Calculated properties

We ran SevenNet-0+D3(BJ) (machine-learned potential) on Si2CN4 (Aea2) and found that its average volume per atom is 13 A^3/atom.

We ran non-SCC DFTB (tight binding) on SiO2 (P21/c) (+1.5% biaxial strain in the (100) plane) and found that its average volume per atom is 14 A^3/atom. In experiments on unstrained SiO2 (P3221), the volume is 12.56 Å³/atom (diffraction).

We ran vdW-DF3-opt2 on Re9CN2 (#189) and found that its average volume per atom is 12 A^3/atom.

We ran Tersoff (force field) on ordered Ge0.375Si0.625 (#115) (+2.4% biaxial strain parallel to (110)) and found that its average volume per atom is 22 A^3/atom.

When the beryllium indium aluminum sulfide BeInAlS4 (#82) is calculated with r2SCAN+rVV10, the average volume per atom is 21 A^3/atom.

When dialuminum trisulfide (Al2S3) (#9) is calculated with HSE06 hybrid DFT, the average volume per atom is 22 A^3/atom.

When Hg4S2SeTe (Cm) is calculated with r2SCAN+D4+SOC, the average volume per atom is 28 A^3/atom.

We ran PET-OMat-S (machine-learned potential) on antiperovskite Fe3ZnC and found that its average volume per atom is 11 A^3/atom.

When intermetallic NbCo2Cu (#123) is calculated with OFR2, the average volume per atom is 12 A^3/atom.

We ran DFT (PBEsol) on CoNiZnGa (I-4m2) and found that its average volume per atom is 11 A^3/atom.

We ran SevenNet-l3i5 (machine-learned potential) on Rb2SeBr4 (#139) and found that its average volume per atom is 42 A^3/atom.

When Sc3Bi2S (Immm) is calculated with HSE06 hybrid DFT, the average volume per atom is 24 A^3/atom.

We ran r2SCAN meta-GGA on In3PSb2 (#156) and found that its average volume per atom is 32 A^3/atom.

We ran HSE06 hybrid DFT on the copper thallium oxide CuTlO2 (#166) and found that its average volume per atom is 15 A^3/atom.

When InBi2AsTa4O16 (P1) is calculated with MACE-MPA-0 (machine-learned potential), the average volume per atom is 13 A^3/atom.

We ran r2SCAN meta-GGA on NaZr2PTe2 (#166) and found that its average volume per atom is 24 A^3/atom.

When intermetallic HfRhPdAg (#47) is calculated with HSE12, the average volume per atom is 16 A^3/atom.

We ran DFT-LDA on LiLa2AuO2Se2 (#115) (+0.8% biaxial strain parallel to (001)) and found that its average volume per atom is 18 A^3/atom.

When LiCdPTe4 (#82) is calculated with optB88-vdW, the average volume per atom is 34 A^3/atom.

When the calcium palladium telluride CaPdTe (#187) is calculated with DFT (PBEsol), the average volume per atom is 24 A^3/atom.

We ran r2SCAN meta-GGA on the cesium iridium oxide CsIrO2 (#166) and found that its average volume per atom is 15 A^3/atom.

We ran r2SCAN+D3(BJ)-ATM on YSeO3F (P21/m) (+0.75% uniaxial strain along [100]) and found that its average volume per atom is 17 A^3/atom.

We ran DFT (PBEsol) on Ag2HgSiO4 (#31) and found that its average volume per atom is 14 A^3/atom.

When Y2RuSi (Amm2) is calculated with vdW-DF3-opt2, the average volume per atom is 21 A^3/atom.

We ran optB86b-vdW on YHfAs (P4/nmm) and found that its average volume per atom is 22 A^3/atom.

When the calcium magnesium arsenide CaMg2As2 (#164) is calculated with optPBE-vdW, the average volume per atom is 24 A^3/atom. Measurements on it find a volume of 23.26 Å³/atom (diffraction).

We ran r2SCAN+D4 on LaLuCu2O2Se2 (#99) (-1% biaxial strain parallel to (100)) and found that its average volume per atom is 17 A^3/atom.

When ordered LiBeP0.5As0.5 (#187) is calculated with r2SCAN meta-GGA, the average volume per atom is 15 A^3/atom.

We ran SOGGA11 on Ag2Sn (C2/c) and found that its average volume per atom is 21 A^3/atom.

When niobium disilicide (NbSi2) (#63) is calculated with r2SCAN+rVV10, the average volume per atom is 15 A^3/atom. Measurements on NbSi2 (P6222) find a volume of 14.60 Å³/atom (diffraction).

We ran DFT (PBEsol) on Al3GaS4Te2 (Cm) (remark: doubtful: two programs disagree under PBEsol) and found that its average volume per atom is 25 A^3/atom.

We ran AM05 on In2Al2N3P (Cm) and found that its average volume per atom is 15 A^3/atom.